crystal; symmetry; case; measured; theory; remark; result
Y6IrTeSe; No. 190; -; -; r2SCAN; -; "volumetric mass density 6.607 g cm⁻³; mean distance to the closest neighbouring atom 3.037 Å; lattice constant a 8.206 Å; cell parameter along the c axis 8.035 Å; average first-shell bond length around the Y site 3.358 Å"
SrNi2F8; No. 97; -; -; PBE+U; -; maximum spin magnetic moment on a single atom 1.130 μB
SiS2; No. 205; -; SiS2 (I-42d): volume 21.34 Å³/atom (diffraction); rVV10; -; V/N 16.4 Å³ per atom
SrTeSe2; P4mm; -; -; PET-OMat-S (machine-learned potential); -; "c44 3.55 GPa; Poisson's ratio from the Hill-averaged bulk and shear moduli 0.376"
Pr2S2Te; I4/mmm; -; -; HSE06; -; calculated Eg 1.53 eV
RuCu2Pt2Pd4; No. 44; -; -; PET-OMat-S (machine-learned potential); -; formation energy per atom 0.01 eV atom⁻¹
Ti2Ni4ZnAl; No. 164; -; -; PET-OMat-S (machine-learned potential); -; V/N 13.3 Å³ per atom
NbCoSe2; P-4m2; +3.6% biaxial strain in the (001) plane; -; r2SCAN+rVV10; -; mean biaxial stress (tension positive) 4.211 GPa
V2NbCu3; No. 123; -; -; HSE06; -; formation energy per atom 0.22 eV atom⁻¹
Mn2Cl2BrI; No. 160; uniaxially strained by +0.5% along [0001]; -; r2SCAN+rVV10; -; electron effective mass 1.65 m_e
Ag2FeCuP2O8; No. 81; -; -; SevenNet-0 (machine-learned potential); doubtful: it relaxed to a cell whose proportions differ from the given one's by over 8%; V/N 14.5 Å³ per atom
B5P2AsSb2; P1; P1 order with 56% unlike pairs; -; LAK; -; harmonic average of the effective mass of holes over crystal directions 0.266 m_e
Cr3Sn; No. 223; -; -; BEEF-vdW; -; formation energy per atom 0.29 eV atom⁻¹
BaYMn4P4; P4/mmm; at 4.5 GPa; -; PBEsol; -; net magnetic moment μ 0.53 μB per atom
Co3Sb; No. 221; -; -; r2SCAN; -; bulk modulus 221 GPa
SnPtNi6; No. 123; -; -; WC; -; net magnetic moment μ 0.24 μB per atom